First-principles data

K5AgS3 (P-62m); PET-OMat-S (machine-learned potential) (remark: without LO-TO splitting); highest Γ-point phonon frequency: 245 cm⁻¹
GaBNP (P3m1, trigonal), at 5 GPa; WC (remark: without LO-TO splitting); highest Γ-point phonon frequency: 935 cm⁻¹
zincblende CdTe (F-43m, cubic); MS2 (remark: without LO-TO splitting); highest Γ-point phonon frequency: 138 cm⁻¹; vs measured: highest zone-centre phonon 141 cm⁻¹ (Raman scattering)
PtPdGeSi (P21, monoclinic); PET-OMat-S (machine-learned potential) (remark: without LO-TO splitting); highest Γ-point phonon frequency: 347 cm⁻¹
TiN (Fm-3m, cubic), on the lattice of ZrN; r2SCAN+SOC (remark: without LO-TO splitting); highest Γ-point phonon frequency: 254 cm⁻¹
YSc2InN4 (I4/mmm, tetragonal); GGA-PBE (remark: without LO-TO splitting); highest Γ-point phonon frequency: 525 cm⁻¹
ordered Sn0.25Si0.75O2 (P3m1, trigonal); MACE-MPA-0+D3(BJ) (machine-learned potential) (remark: without LO-TO splitting); highest Γ-point phonon frequency: 1205 cm⁻¹
Bi2SeTe2, 2D sheet; GGA-PBE (remark: without LO-TO splitting); highest Γ-point phonon frequency: 154 cm⁻¹
CrNbS4 (P-6m2, hexagonal); rVV10 (remark: doubtful; without LO-TO splitting); highest Γ-point phonon frequency: 438 cm⁻¹
SrTiO2Se (Pmm2, orthorhombic), at 2.5 GPa; PET-OMat-S (machine-learned potential) (remark: without LO-TO splitting); highest Γ-point phonon frequency: 758 cm⁻¹
Ti3MoSi4 (Pmmm, orthorhombic), -2.25% biaxial strain in the (010) plane, other dimensions held; GGA-PBEsol (remark: without LO-TO splitting); highest Γ-point phonon frequency: 450 cm⁻¹
BaSrTiNbO6 (F-43m, cubic); GGA-PBEsol (remark: without LO-TO splitting); highest Γ-point phonon frequency: 759 cm⁻¹
Sr2ZrHfO6 (P4mm, tetragonal); SevenNet-l3i5 (machine-learned potential) (remark: without LO-TO splitting); highest Γ-point phonon frequency: 745 cm⁻¹
PbZn4S4Se (R3m, rhombohedral); MACE-MPA-0 (machine-learned potential) (remark: without LO-TO splitting); highest Γ-point phonon frequency: 312 cm⁻¹
Co8BN (P-42m); PET-OMat-S (machine-learned potential) (remark: without LO-TO splitting); highest Γ-point phonon frequency: 636 cm⁻¹
ordered Si0.5Sn0.5 (Pmma, orthorhombic); MACE-MPA-0 (machine-learned potential) (remark: without LO-TO splitting); highest Γ-point phonon frequency: 384 cm⁻¹